crystal & symmetry & experiment & theory & result \\
\hline
Sc2GeI2 & R-3m & - & r2SCAN+rVV10 & volume 28.2 Å³/atom \\
tetragonal RhGa$_{3}$ & P4$_{2}$/mnm & RhGa3 (Cmc21): volume 15.56 Å³/atom (diffraction) & r2SCAN+D4 & volume 17.0 Å³/atom \\
monoclinic RbTlMg$_{3}$Te$_{4}$ & P2 & - & r2SCAN+rVV10 & net magnetic moment 0.00 μB/atom \\
orthorhombic RaBaNb$_{2}$O$_{7}$ & Cmc2$_{1}$ & - & a switching path (energies and Berry phases in r2SCAN) & ideal switching field 1.0 MV/cm \\
vysotskite (PdS) & P42/m & optical gap 1.6 eV (at an unstated temperature) & r²SCAN & theoretical least direct gap 0.30 eV \\
tetragonal Rh$_{2}$CoGa & P4/mmm & - & r²SCAN & formation energy -0.34 eV/atom \\
monoclinic LaTbC$_{4}$ & C2/m & - & r²SCAN & volume 15.5 Å³/atom \\
monoclinic W$_{2}$O$_{3}$(BO$_{3}$)$_{2}$ & Pc & - & r²SCAN & volume 14.8 Å³/atom \\
trigonal dilithium hexafluorozirconate & - & - & r2SCAN+rVV10 & static dielectric constant 8.8 \\
monoclinic Pb$_{2}$O(SeO$_{3}$) & C2/m & - & r2SCAN+rVV10 & volume 17.6 Å³/atom \\
monoclinic NbO$_{2}$(ClO$_{2}$) & P2$_{1}$ & - & r2SCAN+D4 & net magnetic moment 0.00 μB/atom \\
tetragonal CaIr$_{2}$P$_{2}$ & I4/mmm & - & r²SCAN & net magnetic moment 0.00 μB/atom \\
RuRhAl2 & Fm-3m & - & r²SCAN & net magnetic moment 0.00 μB/atom \\
cubic YAlAc$_{2}$O$_{6}$ & Fm$\bar{3}$m & - & r²SCAN & theoretical band gap 4.07 eV \\
CuTe2I & P21/c & - & r2SCAN+rVV10 & hole mass in the heaviest direction 2.13 mₑ; holes' distance to the next band at their edge 0.26 eV; electrons' least distance to the next band, among the states near their edge 0.00 eV; holes' least distance to the next band, among the states near their edge 0.00 eV; hole mass in the lightest direction within the layers 1.09 mₑ; ratio of the heaviest to the lightest hole mass within the layers 1.8 \\
SrBiO2I & Cmcm & volume 22.80 Å³/atom (diffraction) & r2SCAN, at 300 K with vibrations & volume at 300 K with vibrations by r2SCAN 23.75 Å³ per atom \\